First-principles data

VBr2Cl [Ama2] by DFT-LDA → volume 23 Å3/atom
ordered Ga0.25Al0.75P0.5Sb0.5 [#38], uniaxially strained by -1% along [001] by r²SCAN+D3(BJ) → volume 24 Å3/atom
YbHg2P2 [P-3m1] by DFT (PBEsol) → ν_H 0.334, longitudinal wave velocity of the polycrystalline aggregate 3.187 km s⁻¹, polycrystalline shear wave velocity 1.590 km s⁻¹, elastic Debye temperature θ_D 191.6 K
BaCaZnBi2 [#36] by DFT (PBEsol) → volume 32 Å3/atom
BaCaO2 [P4/mmm] by r2SCAN meta-GGA → bulk modulus K 89 GPa
La3RhPd2Ga3 [P-62m] by PET-OMAD-S (machine-learned potential) → Hill-averaged shear modulus G_H 25.53 GPa, Hill Young's modulus E_H 69.43 GPa, elastic modulus C11 110.4 GPa, elastic modulus C12 52.03 GPa, elastic modulus C13 76.57 GPa, elastic modulus C33 127.2 GPa
Rh2CoRuAl4 [#166] by PET-OMat-S (machine-learned potential) → ΔE_f -0.9 eV per atom
Ge [#96], (001) plane strained biaxially by +0.5% by r2SCAN meta-GGA → volume 21 Å3/atom; vs measured: unstrained Ge (P43212): volume = 20.45 Å³/atom (diffraction)
RuMn [#123] by PBEsol+SOC → net magnetization 0.0 Bohr magnetons per atom
ScAgSn2Se4 [P1] by DFT (PBEsol) → computed bandgap 0.2 eV
In5AlP3Sb3 [#156] by WC → computed bandgap 0.0 eV
A15 Nb3Pt [Pm-3n], -3% biaxial strain in the (110) plane, other dimensions held by HSE12s → DOS within ~0.2 eV of E_F 0.965 states/eV per atom, strain-induced change in total energy 53.16 meV/atom, avg. in-plane stress (+ = tension) -17.83 GPa